Calculated properties

[rVV10] Hf9Zr6PSe20Te9 (#157): D(E) averaged from about 0.4 eV below to about 0.4 eV above EF = 0.222 states/eV per atom
[PBEsol] NbVN2 (Imm2), (100) surface, 4.3 Å film: electron work function = 3.86 eV
[HSE06] TiRhCuAl (#216), Ga replacing Al, 1 in 8 (remark: doubtful: it includes the strain energy of another functional's geometry): substitution energy E_sub = 0.37 eV
[LDA] Rh3CuAl4 (Pmmm), neutral Al-on-Rh antisite (site 1 of 2), 32-atom cell: D(E) averaged from about 0.4 eV below to about 0.4 eV above EF = 0.357 states/eV per atom
[r2SCAN] TlHgAsS3 (#64): formation energy = -0.32 eV atom⁻¹
[PET-OMAD-S (machine-learned potential)] Ba4CaAg(110) (#123), 5.8 Å film: surface energy per unit area = 0.27 J m-2
[HLE16] K2BeO2(010) (#14), 5.7 Å film: electron affinity = 1.02 eV
[r2SCAN] Zr8C3N2 (C2/m), neutral C vacancy (site 1 of 2), 26-atom cell: D(E) averaged from about 0.4 eV below to about 0.4 eV above EF = 0.507 states/eV per atom
[PBEsol] Hf3Zr3MnSn2 (#189): D(E) averaged from about 0.4 eV below to about 0.4 eV above EF = 0.986 states/eV per atom, modulus of rigidity (Hill average) = 41.14 GPa, Hill Young's modulus EH = 110.7 GPa, single-crystal elastic constant C11 = 165.2 GPa, single-crystal elastic constant C12 = 93.49 GPa, single-crystal elastic constant C13 = 106.6 GPa
[HSE06] Mg3La4Y(110) (#123), 13.6 Å film: electron work function = 2.98 eV
[HSE12s] Sc5ZrIn4(110) (#123), 7.0 Å film: computed VBM–CBM gap = 0.00 eV
[HSE06] Ga2Te2Se (#9): computed VBM–CBM gap = 2.07 eV; vs measured: Ga2Te2Se (defect zincblende with ordered vacancy planes, F-43m): band gap 1.22 eV (optical transmission and reflectance)
[r2SCAN] ordered Mg0.25Zn0.75Se (#215), P replacing Se, 1 in 16: unit-cell parameter a = 5.723 Å, mean dopant-site bond length (CN = 4) = 2.355 Å, per-atom volume change ΔV/V0 = -0.702 %
[HSE06] NbMoC2 (P-62m): average volume per atom = 10.7 A^3/atom
[HSE06] CaCu2Ga3 (#191), neutral missing Cu atom, 36-atom cell, from the pure elements (remark: doubtful: it includes the strain energy of another functional's geometry): formation energy = 0.62 eV
[LDA] LaCuZnGa2(100) (#119), 4.3 Å film: D(E) averaged from about 0.2 eV below to about 0.2 eV above EF = 0.812 states/eV per atom